{"formula": "Li2TaNbO6", "sg": "#5", "case": "(001) biaxial strain, ε = -3%", "xc": "DFT-PBE", "directional harmonic mean hole mass ⟨1/mh*⟩⁻¹ [m0]": 1.512, "ΔE vs. the undeformed cell [meV per atom]": 18.71, "half-trace of the in-plane stress tensor (compression negative) [GPa]": -8.049}
{"formula": "rhombohedral MoS2", "case": "sheared by +0.75% between the [0001] and [11-20] axes", "experiment": "unstrained MoS2 (2H, P63/mmc): hole mass 0.8 m_e (in the basal plane, 20 K, ARPES)", "xc": "GFN1-xTB (tight binding)", "remark": "doubtful: it relaxed to a cell whose proportions differ from the given one's by over 8%", "directional harmonic mean hole mass ⟨1/mh*⟩⁻¹ [m0]": 0.991, "ΔE vs. the undeformed cell [meV per atom]": 0.031, "σ_shear [GPa]": 0.070}
{"formula": "B1 LaAs", "case": "(001) biaxial strain, ε = -1%", "xc": "DFT-PBEsol", "calculated band gap [eV]": 0.00}
{"formula": "fluorite-type PtAl2", "sg": "#225", "xc": "DFT-r2SCAN", "incompressibility [GPa]": 143}
{"formula": "LiTaO3", "sg": "#167", "case": "at 4 gigapascals", "experiment": "LiTaO3 (R3c) at ambient pressure: volume 10.57 Å³/atom (293 K, diffraction)", "xc": "DFT (LDA)", "cell volume per atom [Å3/atom]": 10.1}
{"formula": "HfSe2", "case": "freestanding sheet, -1% in-plane biaxial strain", "xc": "DFT-PBEsol", "ΔE vs. the undeformed cell [meV per atom]": 2.649, "mean in-plane 2D stress (positive = tensile) [N/m]": -1.143}
{"formula": "ScCl2", "sg": "#225", "xc": "DFT-PBEsol", "cell volume per atom [Å3/atom]": 20.5}
{"formula": "CsScMnF6", "sg": "#74", "xc": "PBE+U", "cell volume per atom [Å3/atom]": 18.5}